According to PBEsol, tetragonal digallium pentatelluride (Ga₂Te₅) in I4/m (remark: doubtful) has a mean high-frequency relative permittivity of 17.41 and a n∞ (orientational average) of 4.172.

At the PBEsol level, rhombohedral scandium oxide (Sc₂O₃) in R-3c shows a mean high-frequency relative permittivity of 4.827, a n∞ (orientational average) of 2.197 and a birefringence (ne − no) of -0.083. Experimentally, Sc2O3 (Ia-3) has an electronic permittivity of 4 (from n squared) and a refractive index of 1.91.

According to PBE, K2Se3 in Cmc21 (remark: doubtful) has a mean high-frequency relative permittivity of 6.681 and a n∞ (orientational average) of 2.585.

At the PBEsol level, monoclinic sodium carbonate (Na₂CO₃) in C2/m shows a mean high-frequency relative permittivity of 2.376 and a n∞ (orientational average) of 1.542. In the lab, it shows a refractive index of 1.535 (powder).

At the PBEsol level, monoclinic ordered Mg₀.₅Cd₀.₅Se₀.₂₅S₀.₇₅ in Cm shows a mean high-frequency relative permittivity of 5.252 and a n∞ (orientational average) of 2.292.

According to PBE, cubic thallium chloride (TlCl) in Fm-3m has a mean high-frequency relative permittivity of 4.045, a n∞ (orientational average) of 2.011 and a birefringence (ne − no) of 0.000. Experiment gives TlCl (Pm-3m) an electronic permittivity of 5.1 (square of refractive index) and a refractive index of 2.247 (at 589 nm).

At the LDA level, tetragonal Rb₂TeBr₅Cl in I4mm shows a mean high-frequency relative permittivity of 4.661 and a n∞ (orientational average) of 2.159.

At the PBEsol level, half-Heusler NiTiSi (remark: doubtful) shows a mean high-frequency relative permittivity of 21.31 and a n∞ (orientational average) of 4.616.

At the PBE level, cubic ordered Rb₀.₇₅Na₀.₂₅H in Pm-3m shows a mean high-frequency relative permittivity of 2.967, a n∞ (orientational average) of 1.723 and a birefringence (ne − no) of 0.000.

According to BLYP, cubic ordered Na₀.₂₅Li₀.₇₅Cl in Pm-3m has a mean high-frequency relative permittivity of 2.794, a n∞ (orientational average) of 1.671 and a birefringence (ne − no) of 0.000.

According to PBEsol, trigonal Bi₂SrO₆ in P-31m has a mean high-frequency relative permittivity of 4.468 and a n∞ (orientational average) of 2.114.

At the PBEsol level, rhombohedral KO₃Br in R3m shows a mean high-frequency relative permittivity of 2.988, a n∞ (orientational average) of 1.729 and a birefringence (ne − no) of -0.140. As measured, it has a refractive index of 1.678 (trigonal, at 589 nm, in the basal plane).

According to PBEsol, BaCl2 in P-62m has a mean high-frequency relative permittivity of 3.408, a n∞ (orientational average) of 1.846 and a birefringence (ne − no) of -0.025. Experimentally, BaCl2 (monoclinic) has a refractive index of 1.7361 (anisotropic crystal).

According to PBE, rhombohedral Al₂BiLuO₆ in R3 has a mean high-frequency relative permittivity of 5.153, a n∞ (orientational average) of 2.270 and a birefringence (ne − no) of -0.017.

At the PBEsol level, hexagonal Ca₄Sb₂Se in P-6m2 (remark: doubtful) shows a mean high-frequency relative permittivity of 7.612.

According to PBEsol, orthorhombic SnZrSrBaO₆ in Pmmm has a mean high-frequency relative permittivity of 4.531 and a n∞ (orientational average) of 2.129.